Simulation summary

We ran PBEsol on a neutral Mg antisite on the In site in Mg4InSb (space group R-3m) (relative to the pure elements, supercell of 24 atoms) and found that its defect formation energy is 1.36 eV.
When Al (space group Fm-3m) is calculated with PBEsol, the Drude plasma energy (mean over directions) is 12.36 eV and the resistivity times mean free path, ρλ (mean over directions) is 5.107 10⁻¹⁶ Ω m². Measurements on it find a plasma energy of 15.2 eV (from fit of measured dielectric function to free-electron model, optical) and a product of resistivity and mean free path of 7.6 10⁻¹⁶ Ω m² (single crystal, by Fuchs' model, residual resistivity against thickness).
When CuGaO2 (space group R3m) is calculated with rev-vdW-DF2, the energy of formation is -1.25 eV per atom.
We ran PBEsol on the (001) NbV2Si6 surface (space group C222) (thickness t = 12.8 Å) and found that its surface energy is 2.46 J/m².
We ran LDA on Al substituting for Sn in SnSiGe2 (space group P3m1) (1 in 9) (remark: doubtful: it includes the strain energy of another functional's geometry) and found that its substitution energy is 0.03 eV.
We ran LDA on the (11-20) ScIn2GaN4 surface (space group R-3m) (thickness t = 4.8 Å) (remark: doubtful: it includes the strain energy of another functional's geometry) and found that its surface energy is 2.21 J/m².
We ran SevenNet-l3i5 (machine-learned potential) on MoSn2 (space group P6_222) (remark: doubtful: it relaxed to a cell whose proportions differ from the given one's by over 8%) and found that its volume is 20.1 Å³ per atom.
We ran PBE on the (11-20) TaW2N3 surface (space group P-6m2) (thickness t = 5.8 Å) and found that its surface energy is 1.93 J/m².
We ran PET-OMat-S+D3(BJ) (machine-learned potential) on HfPt2SSe5 (space group Cm) and found that its lowest optical phonon at the zone centre (negative if imaginary) is 40.93 cm⁻¹.
We ran PBEsol on Mo substituting for Ta in TaVC2 (space group R-3m) (1 in 7) and found that its substitution energy is 1.32 eV.
We ran HSE06@PBE on a nanosheet of PbO (space group Pmn2_1) (layer count 4) and found that its electron affinity is 2.73 eV.
We ran PET-MAD-S 1.6 (machine-learned potential) on MgPdPt2N3F3 (space group Pm) and found that its shear modulus (Hill average) is 31.52 GPa, its Young's modulus (Hill average) is 84.65 GPa and its highest zone-centre vibration of the computed cell is 801.0 cm⁻¹.